DFT results

Compound & Symmetry & Theory & Result & lab value \\
\hline
LiTlSe & P4/nmm & r2SCAN+rVV10 & hole mass in the heaviest direction 0.81 mₑ; holes' distance to the next band at their edge 1.02 eV; electrons' least distance to the next band, among the states near their edge 0.87 eV; holes' least distance to the next band, among the states near their edge 0.52 eV; distance from the electrons' edge to the other spin's 0.00 eV; distance from the holes' edge to the other spin's 0.00 eV & - \\
MgGa2S4 & R-3m & r2SCAN+rVV10 with independent particles and HSE06's gap, at long wavelengths & long-wave birefringence by independent particles 0.086; long-wave refractive index by independent particles 2.31 & - \\
KSbSe2 & R-3m & r²SCAN & static permittivity 120.7 & - \\
rock-salt SnSb & Fm-3m & GGA-PBE & energy of formation 0.00 eV/atom & - \\
Ba4N2BrF & R-3m & r2SCAN+rVV10 & density 5.50 g/cm³; energy above competing phases 2 meV/atom; cohesive energy 4.37 eV/atom & - \\
LaRu2Ge2 & I4/mmm & r2SCAN+rVV10 & density 8.68 g/cm³; energy above competing phases -122 meV/atom; cohesive energy 5.89 eV/atom; states at Fermi level 0.38 per eV per atom & - \\
Ag2ZnTiS4 & I-4 & r2SCAN+rVV10 & net moment 0.00 μB/atom & - \\
Ti2MoTc & Fm-3m & GGA-PBEsol & volume 14.8 Å³/atom & - \\
bismuthinite (Bi2S3) & Pnma & HSE & calculated band gap 1.98 eV & band gap 1.3 eV (orthorhombic) \\
PbS & Cmcm & a learned potential, harmonic, on a structure that the potential relaxed and DFT didn't & lowest optical phonon at Γ (negative if imaginary) by a learned potential -48 cm⁻¹; highest phonon at Γ without the LO shift by a learned potential 221 cm⁻¹; lowest phonon among the waves that double the cell (negative if imaginary) by a learned potential -20 cm⁻¹; most imaginary phonon (negative, or 0 if there is none) by a learned potential -48 cm⁻¹; top of the phonon spectrum by a learned potential 275 cm⁻¹ & PbS (Fm-3m): highest zone-centre phonon 65.04 cm⁻¹ (300 K, zone-centre TO phonon) \\
CsNaHg4 & P6/mmm & GGA-PBEsol & phonon-limited resistivity at 300 K 56.1 μΩ cm & - \\
scheelite ScPO4 & - & r²SCAN & energy of formation -3.06 eV/atom & - \\